First-principles data

V4SiC2P (P-6m2, hexagonal) was studied in r2SCAN meta-GGA, where its volume equals 11.1 Å³/atom.
MnGe2I6 (C2/m, monoclinic) (on the lattice of MgGe2I6) was studied in HISS, where its net moment equals 0.56 μB/atom.
Measurements on Ta3Si (P42/n) find a formation enthalpy of -154 kJ/mol (298 K). Within DFT-LDA, Ta3Si (Pm-3m, cubic) is found to have an energy of formation of -0.17 eV/atom.
LaLuSbTe (R3m) was studied in GGA-PBEsol, where its elastic constant C13 equals 51.79 GPa, its elastic constant C33 equals 86.79 GPa, its elastic constant C44 equals 54.85 GPa, its Drude plasma energy (mean over directions) equals 4.162 eV, its Drude plasma energy (in the basal plane) equals 4.046 eV and its Drude plasma energy (along c) equals 4.383 eV.
CaLi (Pm-3m, cubic) was studied in HSE12s+SOC, where its density of states within about 0.2 eV of the Fermi level equals 0.686 states/eV per atom and its mean Fermi velocity equals 7.380 10⁵ m/s.
ordered Hf0.5Zr0.5O2 (P-4m2, tetragonal) (at 10 GPa) was studied in GGA-PBEsol (remark: without LO-TO splitting), where its top optical phonon equals 696 cm-1.
ordered InZr0.5Ti0.5 (P4mm, tetragonal) was studied in GGA-PBEsol, where its volume equals 21.0 Å³/atom.
Within HSE06+D3(BJ), ordered Zr1.5Ti1.5Te2 (Amm2, orthorhombic) (-1% uniaxial strain along [100]) is found to have a theoretical band gap of 0.00 eV.
ZrNi3B (Pm-3m, cubic) was studied in GAM, where its Poisson's ratio (Hill average) equals 0.345, its longitudinal speed of sound in a polycrystal equals 5.993 km/s, its transverse speed of sound in a polycrystal equals 2.913 km/s and its elastic Debye temperature equals 425.4 K.
Within HSE03, HfTiZnIn (P4mm) is found to have a volume of 18.6 Å³/atom.
Within MACE-MPA-0 (machine-learned potential), Sn4Si3C (P3m1) (remark: without LO-TO splitting) is found to have a top optical phonon of 457 cm-1.
In the lab, unstrained Li2O (Fm-3m) shows a band gap of 8.0 eV (single crystal). Li2O (P4_2/mnm, tetragonal) (-1.2% biaxial strain in the (110) plane) was studied in TASK, where its theoretical band gap equals 5.61 eV.
NaLi2As (R3m, rhombohedral) was studied in r2SCAN meta-GGA (remark: doubtful), where its hole mass (harmonic mean over directions) equals 0.385 m_e.
Within HSE12s, TiIrAgCu (F-43m) (on the lattice of TiIrPdCu) is found to have a density of states within about 0.2 eV of the Fermi level of 0.505 states/eV per atom and a mean Fermi velocity of 5.239 10⁵ m/s.
Within r2SCAN+SOC, VMoSb4 (Cm, monoclinic) is found to have a volume of 21.2 Å³/atom.
Within MACE-MPA-0 (machine-learned potential), InB3Sb2As2 (Amm2, orthorhombic) (-4.5% biaxial strain in the (001) plane) is found to have a volume of 18.8 Å³/atom.
Within r2SCAN meta-GGA, K2SeSO5 (P1) is found to have a volume of 18.6 Å³/atom.
TaGeSi (Fdd2, orthorhombic) was studied in HSE06 hybrid DFT, where its volume equals 15.4 Å³/atom.
Within MACE-MPA-0 (machine-learned potential), InGaTe2 (I4/mcm) (-1.5% uniaxial strain along [100]) (remark: without LO-TO splitting) is found to have a top optical phonon of 210 cm-1.
GaAl3N3As (Pm, monoclinic) (-0.8% uniaxial strain along [100]) was studied in MS-PBEl, where its density of states within about 0.2 eV of the Fermi level equals 0.060 states/eV per atom, its energy relative to the unstrained cell equals 0.712 meV/atom and its uniaxial stress, positive in tension equals -1.992 GPa.
Na3TeO3F3 (R3, rhombohedral) (at 3 GPa) was studied in optB88-vdW, where its theoretical smallest direct gap equals 2.922 eV.
RbYSe2 (R-3m, rhombohedral) (on the lattice of RbScSe2) was studied in WC, where its theoretical smallest direct gap equals 2.164 eV.
Measurements on Sn (alpha-Sn, diamond structure, Fd-3m) find a highest zone-centre phonon of 197 cm⁻¹ (film, Raman spectroscopy). alpha-Sn (-1% biaxial strain in the (110) plane) was studied in PET-OMat-S (machine-learned potential) (remark: without LO-TO splitting), where its top optical phonon equals 182 cm-1.
Within HSE06 hybrid DFT, Sn2SiC3 (Imm2, orthorhombic) (remark: doubtful: it includes the strain energy of another functional's geometry) is found to have an energy of formation of 0.47 eV/atom.
Within SCAN, ordered NiS0.5Te0.5 (P-4m2, tetragonal) is found to have a volume of 18.1 Å³/atom.
CaCd2Sb2 (P-3m1, trigonal) (at 6 GPa) was studied in HSE06 hybrid DFT, where its theoretical band gap equals 0.82 eV.
Within r2SCAN meta-GGA, V3ReW2P6 (P-31m, trigonal) is found to have a density of states within about 0.4 eV of the Fermi level of 0.423 states/eV per atom, a highest zone-centre vibration of the computed cell of 452.5 cm⁻¹ and an energy of mixing from VWP2 and VReP2 in the P-3m1 structure of -8.580 meV/atom.
Within MACE-MPA-0 (machine-learned potential), Sc4AlC2Sb (P-6m2, hexagonal) (remark: without LO-TO splitting) is found to have a top optical phonon of 451 cm-1.
Ti3S2Se4 (P3m1, trigonal) was studied in HSEsol+SOC, where its theoretical band gap equals 0.00 eV.
VPd2Zn (Fmmm) was studied in GGA-PBEsol, where its density of states within about 0.4 eV of the Fermi level equals 0.860 states/eV per atom, its shear modulus (Hill average) equals 70.35 GPa, its Young's modulus (Hill average) equals 186.6 GPa, its highest zone-centre vibration of the computed cell equals 251.5 cm⁻¹, its largest spin moment on one atom equals 1.535 μB and its Poisson's ratio (Hill average) equals 0.326.
Ni3AgN (Pm-3m, cubic) was studied in HSE06 hybrid DFT, where its lowest optical phonon at the zone centre (negative if imaginary) equals 149.2 cm⁻¹.
LiScO2 (I-42d) was studied in MGGAC, where its hole mass (harmonic mean over directions) equals 3.171 m_e.